First-principles data

DFT-PBEsol run on Hf2NbTiO8 (P-42m, No. 111) (remark: doubtful: the run may have ended in a false, metastable or unconverged electronic or spin state) finished: enthalpy of formation = -3.24 eV per atom
hybrid DFT (HSE06) run on Ga3V3N8 (Pm) finished: computed lowest direct band-gap energy E_dir = 1.688 eV
PW91 run on Ni3Cu3Sn2 (R-3m) finished: D(E) averaged from about 0.2 eV below to about 0.2 eV above EF = 0.439 states/eV per atom
DFT-PBEsol run on Fe2GaSb (Pmn21, No. 31) finished: net magnetic moment μ = 0.91 μ_B/atom
DFT-PBE run on L12 Pd3Sn (Pm-3m) finished: ρ = 11.05 g cm⁻³, average nearest-neighbor distance = 2.855 Å, unit-cell parameter a = 4.038 Å, mean Sn-site bond distance (CN = 12) = 2.855 Å [measured: a = 3.974 Å (polycrystal, powder XRD)]
DFT (r2SCAN) run on BiSbO2Se2 (Cmmm, No. 65) finished: D(E) averaged from about 0.2 eV below to about 0.2 eV above EF = 0.456 states/eV per atom
PBE+D3(BJ) run on YPbPI2 (P-6m2, No. 187), P = 4 GPa finished: average volume per atom = 35.6 Å³ per atom
DFT-PBEsol run on beta-tridymite SiO2, uniaxial strain ε = +1.6% along [0001] finished: average strain perpendicular to the loading direction = -0.428 %
DFT-PBE run on WTe2, atomically thin sheet finished: D(E) averaged from about 0.2 eV below to about 0.2 eV above EF = 0.165 states/eV per atom
SevenNet-0 (machine-learned potential) run on BaSrRu2O6 (Imm2, No. 44), uniaxial strain ε = +3% along [010] finished: energy relative to the unstrained structure = 3.929 meV/atom, σ_uniaxial (tensile > 0) = 3.130 GPa
DFT-PBE run on CrRh2O4 (Fd-3m, No. 227) (remark: doubtful: it includes the strain energy of another functional's geometry) finished: enthalpy of formation = -0.75 eV per atom
DFT-PBEsol run on Co9Cu5 (P3m1), -1.6% biaxial strain in the (0001) plane finished: net magnetic moment μ = 1.00 μ_B/atom
DFT (r2SCAN) run on YHF (F-43m, No. 216) finished: average volume per atom = 13.1 Å³ per atom
PET-OMat-S (machine-learned potential) run on KNaH4N2 (Pm, No. 6), P = 3 GPa finished: average volume per atom = 10.8 Å³ per atom
DFT-PBE run on Al6P5As (Cm, No. 8), lattice fixed to that of Ga6P5As finished: average nearest-neighbor distance = 2.328 Å, mean Al-site bond distance (CN = 4) = 2.446 Å
DFT (r2SCAN) run on MgCdSn2O6 (R3, No. 146), P = 5 GPa finished: computed lowest direct band-gap energy E_dir = 2.650 eV